HSE06 gives tetragonal Hg2SiTe4 (space group #82) a calculated bandgap of 1.30 eV.
r2SCAN+rVV10 gives SbPo (space group Fm-3m) a ΔEf of 0.06 eV per atom.
HSE06 predicts that tetragonal CuSrTeF (space group #129) has a calculated min. direct gap of 2.52 eV.
r²SCAN predicts that rhombohedral zirconium nitride iodide (ZrNI) (space group #166) has a hole effective mass in the heaviest direction of 2.38 m_e, an energy separation to the next band at the valence band maximum of 0.00 eV, a minimum energy separation to the next conduction band for states near the CBM of 1.22 eV, a minimum splitting between the top two valence bands near the VBM of 0.00 eV and a limited conduction-band density-of-states mass md from r²SCAN of 1.12 m_e.
r²SCAN predicts that rhombohedral AlSr2SbO6 (space group #148) has a magnetic moment of 0.00 μ_B/atom.
HSE06 gives trigonal WTiNa2O6 (space group #159) a total (electronic + ionic) dielectric constant of 16.9.
PBEsol gives Li3Cu2P2 (space group P-4m2) a D_calc of 4.01 g/cm3 and a DOS(EF) of 0.28 per eV per atom.
r2SCAN+rVV10 predicts that rhombohedral PdGe2Se2 (space group #148) has a D_calc of 6.32 g/cm3, an E_hull (compound itself excluded from the hull) of 70 meV atom⁻¹, a cohesive energy per atom of 3.89 eV per atom and a DOS(EF) of 0.14 per eV per atom.
r2SCAN+rVV10 gives cubic thallium magnesium trichloride (TlMgCl3) (space group #221) a calculated bandgap of 4.68 eV.
r2SCAN+rVV10 predicts that La2Cu2Br (space group P-6m2) has a ΔEf of -0.77 eV per atom.
r2SCAN+D4 gives GeSiS4 (space group I-4) a ΔEf of -0.58 eV per atom.
r2SCAN+D4 predicts that monoclinic Al2Hg3S4 (space group #12) has a volume per atom of 23.8 Å3/atom.
Measurements on ZnAl2Se4 (I-4) find a band gap of 3.5 eV (single crystal, 298 K). HSE06 gives spinel zinc aluminum selenide a calculated bandgap of 2.49 eV.
PET-OMAD, Reuss's bound at 300 K (on a structure that the potential relaxed and DFT didn't) gives tetragonal NbZrSi (space group #139) a MLIP-predicted bulk modulus (Reuss average) at room temperature of 135 GPa.
PBEsol, for the best-conducting or the mean polarisation predicts that Ti3O5F (space group P4/mmm) (wavelength: 633, thickness: 10) has a first plasmon energy Ep (best-conducting or mean polarisation) of 1.78 eV and a threshold energy for interband transitions to give ε″ = 1 (most conductive or averaged polarisation) of 2.75 eV.
HSE06 gives rhombohedral BiPb3AgTe5 (space group #160) a calculated bandgap of 0.84 eV.
r2SCAN+rVV10 predicts that trigonal PtCu2Br6 (space group #162) has a ΔEf of -0.32 eV per atom.
As measured, CuRbO2 (Cmcm) has a volume of 19.50 Å³/atom (diffraction). r²SCAN predicts that orthorhombic CuRbO2 (space group #63) has a volume per atom of 19.4 Å3/atom.
PBEsol gives orthorhombic PtZrSi (space group #62) a fully quasi-harmonic average linear thermal expansivity at room temperature using the PBEsol functional of 8.1 ppm/°C, a degree of compensation of positive thermal expansion by NTE modes at room temperature, calculated with PBEsol of 0.0 % and a mean linear CTE mismatch vs 8 × 10⁻⁶/K (300–1000 K, PBEsol) of 0.4 ppm/°C.
r²SCAN gives tetragonal LaAgOTe (space group #129) a magnetic moment of 0.00 μ_B/atom.
r²SCAN gives monoclinic lithium aluminum tetrafluoride (LiAlF4) (space group #15) an optical dielectric constant of 1.83, a lowest Γ-point optical vibrational wavenumber of 106 cm^-1 and a highest Γ-point phonon frequency including LO–TO splitting of 764 cm^-1.
r2SCAN, from the optical spectrum predicts that tetragonal BiK (space group #123) has a free-carrier plasma frequency ωp of 3.85 eV.
r2SCAN+rVV10 predicts that rhombohedral Ge3PO4Cl3 (space group #146) has a D_calc of 3.04 g/cm3, an E_hull (compound itself excluded from the hull) of 58 meV atom⁻¹ and a cohesive energy per atom of 4.31 eV per atom.
Boltzmann equation in PET-MAD, on a structure that the potential relaxed and DFT didn't gives orthorhombic Rh2PtCaO6 (space group #63) (temperature: 300) a relative weight of the Wigner coherence term in κ_lat at room temperature (BTE with an ML interatomic potential) of 1 %, a τ_4ph⁻¹/τ_tot⁻¹ for heat-carrying phonons at room temperature (machine-learned potential, Boltzmann equation) of 4 % and a MFP below which phonons contribute 50% of κ_lat at room temperature (ML potential, BTE) of 79.0 nm.
PBEsol gives tetragonal Ru2CaSi2 (space group #139) an intrinsic resistivity at 300 K of 18.6 uOhm cm.
r²SCAN gives Mg3Ni2CuH3 (space group P-3m1) a ΔEf of -0.16 eV per atom.
r2SCAN, of the electrons alone, at long wavelengths gives monoclinic ordered Rb1.25Na1.75LuF6 (space group #4) a n of 1.424 and a birefringence Δn of 0.005.
isotropic Eliashberg theory in r2SCAN gives TlSe (space group R-3m) a superconducting Tc within the isotropic approximation to Eliashberg theory of 0.2 K.
PBEsol predicts that monoclinic Na2N2O5 (space group #5) has a ΔEf of -0.98 eV per atom.
r²SCAN gives rhombohedral YLiO2 (space group #166) a calculated bandgap of 4.99 eV.
r2SCAN+rVV10 predicts that monoclinic AgSb2Se3Cl (space group #11) has a calculated bandgap of 0.45 eV.
Boltzmann equation in PBEsol predicts that tetragonal Be2BaN2 (space group #140) (temperature: 300) has a directionally averaged lattice thermal conductivity κl at room temperature from the phonon BTE with PBEsol force constants of 11.67 W/(m K).